DFT-r2SCAN gives Hg6S5Se (P31m, trigonal) (using the Cd6S5Se cell parameters) a mean distance to the closest neighbouring atom of 2.553 Å and a ⟨d⟩ from the Hg site to its 4 NNs of 2.565 Å. DFT-r2SCAN predicts that Sc2In3YN6 (C2/m, monoclinic) (remark: without LO-TO splitting) has a top zone-centre optical mode of 609 1/cm. HISS+SOC gives ScHfRuPt (F-43m, cubic) (using the ScHfRuCo cell parameters) a density of electronic states g(E) within roughly 0.2 eV on either side of the Fermi level of 0.547 states/eV per atom and a mean Fermi velocity ⟨vF⟩ of 5.247 10⁵ m/s. DFT (LDA) predicts that LaScGa2 (Fm-3m, cubic) has a density of electronic states g(E) within roughly 0.2 eV on either side of the Fermi level of 0.497 states/eV per atom and a mean Fermi velocity ⟨vF⟩ of 4.160 10⁵ m/s. r²SCAN+SOC predicts that Fr2Tl3InCl6 (Amm2) (remark: doubtful: the cells may differ in a second way, such as a distortion that only some of them made, so their differences needn't come from the stated change) has a theoretical energy gap of 2.62 eV. DFT (LDA) gives HgInF5 (Cmcm, orthorhombic) (remark: doubtful: it includes the strain energy of another functional's geometry) a heat of formation of -2.18 eV/atom. DFT-r2SCAN gives SrSnO3 (Imma) (+0.75% shear strain between [010] and [100]) a static dielectric constant ε0 of 17.1. Experimentally, unstrained SrSnO3 (Pnma) has a static permittivity of 12 (ceramic). vdW-DF-cx predicts that Y6Zn4AlGa (C2/m) (remark: doubtful: it includes the strain energy of another functional's geometry) has a heat of formation of -0.46 eV/atom. DFT-PBEsol gives fluorite-type cobalt disilicide a ρ(300 K) of 9.1 μΩ-cm. In the lab, it shows a resistivity of 15 μΩ cm (fluorite, 298 K, approximate). DFT-r2SCAN predicts that Pt7Ni2 (P-31m, trigonal) (+1.6% (11-20) biaxial strain) has a strain along the (11-20) plane normal of -1.475 %. DFT-PBEsol gives K3AgZn2Se4 (Cm, monoclinic) a lowest Γ-point phonon frequency excluding acoustic modes (imaginary reported as negative) of 38.02 1/cm, an average electronic part of the relative permittivity of 5.678 and a directionally averaged long-wavelength refractive index of 2.383. DFT-PBEsol gives PdAuIn2 (P-3m1) (-1.5% biaxial strain in the (0001) plane) a lowest Γ-point phonon frequency excluding acoustic modes (imaginary reported as negative) of 98.86 1/cm. DFT-r2SCAN predicts that BaSrCa2I8 (Immm, orthorhombic) has a mass density of 3.825 g/cm3, a mean distance to the closest neighbouring atom of 3.187 Å, a lattice parameter a of 9.721 Å, a b-axis lattice constant of 10.86 Å, a lattice constant c of 10.86 Å and a mean bond length at the Sr site for 6-fold coordination of 3.295 Å. SOGGA gives ReAlPb (I4mm, tetragonal) a volume of 17.2 Å3/atom. vdW-DF predicts that La3ZnN3 (P4/mmm) has a heat of formation of -1.30 eV/atom. DFT-HSE06 predicts that Ga7P2As2Sb3 (R3m, rhombohedral) has a volume of 24.7 Å3/atom. r²SCAN+rVV10 gives AgAlSnS4 (I-4, tetragonal) a harmonic mean of the directional hole effective masses of 1.789 m_e. HSEsol gives PtNi5 (P-6m2, hexagonal) (+1.5% (0001) biaxial strain) (remark: doubtful) a volume of 12.2 Å3/atom. optB88-vdW predicts that CdInGaSiO6 (R3, rhombohedral) has a heat of formation of -2.02 eV/atom. revTPSS predicts that Cd4ZnTe5 (I-4m2) has a theoretical energy gap of 0.96 eV. In the lab, Cd4ZnTe5 (alloy, F-43m) shows a band gap of 1.57 eV (300 K, optical transmission cut-on). MS0 gives TaTi3C2N2 (P3m1, trigonal) (using the TaMo3C2N2 cell parameters) a density of electronic states g(E) within roughly 0.2 eV on either side of the Fermi level of 0.473 states/eV per atom. rev-vdW-DF2 gives SnZrSe4 (I-4) (remark: without LO-TO splitting) a top zone-centre optical mode of 263 1/cm. DFT-r2SCAN gives ordered Mg0.75Cd0.25B2 (P6/mmm, hexagonal) a volume of 9.9 Å3/atom. DFT-PBEsol gives Sc5InN6 (Pmmm, orthorhombic) a bulk modulus K of 207 GPa.